Computed values

- Ba2SbTaO6 (Fm-3m, no. 225), at 2.5 GPa: DFT-LDA mean atomic volume 15 Å³ per atom
- Zn2Sc2S5 (P-3m1, no. 164): DFT-LDA mean atomic volume 18 Å³ per atom
- body-centered cubic tungsten: DFT (r2SCAN) DOS within ~0.2 eV of EF 0.392 states/eV per atom, average electron speed at the Fermi level 8.544 10⁵ m/s
- lithium manganese phosphate (R-3, no. 148): DFT (PBE) (remark: not the ground state) mean atomic volume 12 Å³ per atom; vs experiment: LiMnPO4 (Pnma): volume = 10.81 Å³/atom (diffraction)
- ZrCoBi (F-43m), -1% uniaxial strain along [001]: DFT (PBE) lowest optical-branch frequency at the BZ center (negative for an imaginary mode) 170.2 cm⁻¹
- Ti2CrPt (Fm-3m, no. 225): DFT (r2SCAN) bulk modulus B 201 GPa
- Zr2SnPtS8 (C2/m, no. 12), +1.2% biaxial strain in the (100) plane: PET-OMAD-S (machine-learned potential) elastic strain energy 1.422 meV atom⁻¹, ⟨σ∥⟩ (tension positive) 0.870 GPa
- Hf2TiWN4 (P2/m, no. 10): SCAN (remark: doubtful: it includes the strain energy of another functional's geometry) formation energy from the elements -1.4 eV/atom
- GaAl3N4 (Cm, no. 8): PET-OMAD-S (machine-learned potential) mean atomic volume 11 Å³ per atom
- ZnBiS (Pnma, no. 62): PET-OMat-S (machine-learned potential) G_VRH 9.00 GPa, isotropic Young's modulus in the Voigt–Reuss–Hill (VRH) scheme 23.98 GPa, Poisson's ratio (Voigt–Reuss–Hill average) 0.333, longitudinal wave speed cL in a polycrystal 2.420 km/s, S-wave velocity of the polycrystalline material 1.212 km/s, Debye temperature from elastic constants 133.8 K
- hafnium oxide (Pca21, no. 29): DFT (PBE) (remark: without LO-TO splitting) top zone-centre optical mode 720 cm⁻¹; vs experiment: HfO2 (P21/c): highest zone-centre phonon = 773 cm⁻¹ (Raman scattering)
- Sn2GeSi5 (Cm, no. 8): LAK (remark: doubtful: the gap is so narrow that the bands may be inverted) electron band mass 0.24 m_e
- WZrSe3Te (P3m1, no. 156): rev-vdW-DF2 formation energy from the elements -0.7 eV/atom
- Y3AlO6 (Cm, no. 8), +2.4% biaxial strain in the (001) plane, other dimensions held: DFT (r2SCAN) theoretical minimum direct band gap 4.317 eV
- Ti2Ga2SnGe (P4mm): SevenNet-l3i5 (machine-learned potential) single-crystal elastic constant C44 21.83 GPa
- Co7NiSi8 (R3): rSCAN DOS within ~0.4 eV of EF 0.286 states/eV per atom